First-principles data

Ni2SiO4 (Fd-3m) was studied in DD-PBE0, where its theoretical largest eigenvalue gap in the neighborhood of the Fermi level equals 3.744 eV, its theoretical ε(lowest unoccupied) − ε(highest occupied) equals 3.744 eV and its maximum site-projected spin moment equals 1.695 μ_B. When Ni2SiO4 (Pnma) is measured, the ordered moment is 2.03 μB (for Ni, 2 K, neutron powder diffraction).

A neutral V_{Zr} center in Pb3Zr2TiO9 (Amm2) (30-atom supercell) was studied in DFT-PBEsol (remark: doubtful), where its theoretical largest eigenvalue gap in the neighborhood of the Fermi level equals 1.181 eV.

Within PBEsol0, Au substituting for Cu in stannite Cu2CdGeSe4 (I-42m) (12.5% Au) (remark: doubtful: differences from other cells or methods may come from unequal k-meshes, smearings or other settings) is found to have a theoretical largest eigenvalue gap in the neighborhood of the Fermi level of 1.171 eV and a theoretical ε(lowest unoccupied) − ε(highest occupied) of 1.171 eV. In experiments on undoped Cu2CdGeSe4 (I-42m), the band gap is 1.14 eV (powder, external quantum efficiency edge).

Within DFT-HSE06, a neutral H_{i} center in PbSn4Se5 (C2/m) (30-atom supercell) is found to have a theoretical largest eigenvalue gap in the neighborhood of the Fermi level of 0.232 eV and a theoretical ε(lowest unoccupied) − ε(highest occupied) of 0.000 eV.

Within DFT-HSE06, a neutral V_{In} center (site 1 of 2) in ScInGaN3 (C2) (36-atom supercell) is found to have a theoretical largest eigenvalue gap in the neighborhood of the Fermi level of 2.076 eV, a theoretical ε(lowest unoccupied) − ε(highest occupied) of 0.000 eV, a total magnetic moment per cell of 3 μ_B and a maximum site-projected spin moment of 0.470 μ_B.

Within DFT-HSE06, a neutral O vacancy (site 5 of 5) in Mg2AsPO7 (Cm) (55-atom cell) is found to have a theoretical largest eigenvalue gap in the neighborhood of the Fermi level of 5.319 eV and a theoretical ε(lowest unoccupied) − ε(highest occupied) of 5.319 eV.

Within DFT-r2SCAN, a neutral Te_{Cd} center in BeCdZnTe3 (P3m1) (24-atom supercell) is found to have a theoretical largest eigenvalue gap in the neighborhood of the Fermi level of 0.689 eV and a theoretical ε(lowest unoccupied) − ε(highest occupied) of 0.689 eV.

Pb4Sn2STe5 (P3m1) was studied in DFT-HSE06, where its theoretical largest eigenvalue gap in the neighborhood of the Fermi level equals 0.924 eV and its theoretical ε(lowest unoccupied) − ε(highest occupied) equals 0.924 eV.

Within DFT-HSE06, a Ti_{Lu} center in scheelite-type LuVO4 (1-in-4 replacement) (remark: doubtful) is found to have a theoretical largest eigenvalue gap in the neighborhood of the Fermi level of 2.261 eV. Measurements on undoped LuVO4 (I41/amd) find a band gap of 3.79 eV (normal-incidence reflectance maximum).

A vanadium-on-Hf substitution (site 1 of 2) in Pb3Hf2TiO9 (P3m1) (1-in-4 replacement) was studied in DD-r²SCANH, where its theoretical largest eigenvalue gap in the neighborhood of the Fermi level equals 2.996 eV, its theoretical ε(lowest unoccupied) − ε(highest occupied) equals 2.996 eV, its total magnetic moment per cell equals 1 μ_B and its maximum site-projected spin moment equals 1.000 μ_B.

Gd substituting for Ag in Ag2ZnSnS4 (I-42m) (1 in 8) was studied in DFT-HSE06, where its theoretical largest eigenvalue gap in the neighborhood of the Fermi level equals 0.740 eV and its theoretical ε(lowest unoccupied) − ε(highest occupied) equals 0.000 eV.

Tl4Br3At (Cmmm) was studied in DFT (LDA), where its theoretical largest eigenvalue gap in the neighborhood of the Fermi level equals 1.697 eV and its theoretical ε(lowest unoccupied) − ε(highest occupied) equals 1.697 eV.

Within DFT-HSE06, a Cr_{Fe} center in FeZrBr6 (C2/m) (1-in-4 replacement) is found to have a theoretical largest eigenvalue gap in the neighborhood of the Fermi level of 1.480 eV, a theoretical ε(lowest unoccupied) − ε(highest occupied) of 0.904 eV, a total magnetic moment per cell of 0.000 μ_B and a maximum site-projected spin moment of 3.703 μ_B.

Within DFT-PBEsol, a Ni_{Au} center in NaAuO2 (Cmcm) (1-in-8 replacement) is found to have a theoretical largest eigenvalue gap in the neighborhood of the Fermi level of 0.699 eV and a theoretical ε(lowest unoccupied) − ε(highest occupied) of 0.000 eV.

MnC2N2S2 (P-1) was studied in DD-RSH-CAM, where its theoretical largest eigenvalue gap in the neighborhood of the Fermi level equals 5.025 eV, its theoretical ε(lowest unoccupied) − ε(highest occupied) equals 5.025 eV and its maximum site-projected spin moment equals 4.614 μ_B. Experiment gives MnC2N2S2 (C2/m) a band gap of 4.2 eV (powder, diffuse reflectance) and an ordered moment of 4.02 μB (for Mn, at 1.5 K, by neutron diffraction, on a powder).

Within DFT-HSE06, La substituting for Sc in ScAlO3 perovskite (Pnma) (1 in 8) is found to have a theoretical largest eigenvalue gap in the neighborhood of the Fermi level of 6.422 eV and a theoretical ε(lowest unoccupied) − ε(highest occupied) of 6.422 eV.

A Nb_{V} center in VP2O7 (C2/c) (1-in-4 replacement) was studied in DFT-HSE06 (remark: doubtful), where its theoretical largest eigenvalue gap in the neighborhood of the Fermi level equals 2.837 eV.

A neutral Al-on-Ga antisite (site 2 of 4) in Ga4Al4P7As (P1) (32-atom cell) was studied in DFT-PBEsol, where its theoretical largest eigenvalue gap in the neighborhood of the Fermi level equals 1.370 eV and its theoretical ε(lowest unoccupied) − ε(highest occupied) equals 1.370 eV.

Ni substituting for V (site 1 of 2) in V2CrGaO6 (R3) (1 in 8) was studied in DFT-HSE06 (remark: doubtful), where its theoretical largest eigenvalue gap in the neighborhood of the Fermi level equals 2.065 eV.

Ga2Te5 (I4/m) was studied in PBEsol+U, where its theoretical largest eigenvalue gap in the neighborhood of the Fermi level equals 0.739 eV and its theoretical ε(lowest unoccupied) − ε(highest occupied) equals 0.739 eV. As measured, Ga2Te5 (I4/m) has a smallest direct gap of 1.36 eV (film, optical absorption corrected for scattering).

A Lu_{Y} center in y-Y2Si2O7 (1-in-8 replacement) was studied in TPSS, where its theoretical largest eigenvalue gap in the neighborhood of the Fermi level equals 5.482 eV and its theoretical ε(lowest unoccupied) − ε(highest occupied) equals 5.482 eV.

Within DFT-HSE06, a neutral V_{Sb} center in Ga3AlP2Sb2 (C2) (32-atom supercell) is found to have a theoretical largest eigenvalue gap in the neighborhood of the Fermi level of 0.297 eV and a theoretical ε(lowest unoccupied) − ε(highest occupied) of 0.000 eV.

Within TASK, CdGeN2 (I-42d) is found to have a theoretical largest eigenvalue gap in the neighborhood of the Fermi level of 1.808 eV and a theoretical ε(lowest unoccupied) − ε(highest occupied) of 1.808 eV.

Within DFT-r2SCAN, a Si_{Ga} center (site 4 of 4) in InGa4Al3As8 (Pm) (1-in-16 replacement) is found to have a theoretical largest eigenvalue gap in the neighborhood of the Fermi level of 0.929 eV and a theoretical ε(lowest unoccupied) − ε(highest occupied) of 0.000 eV.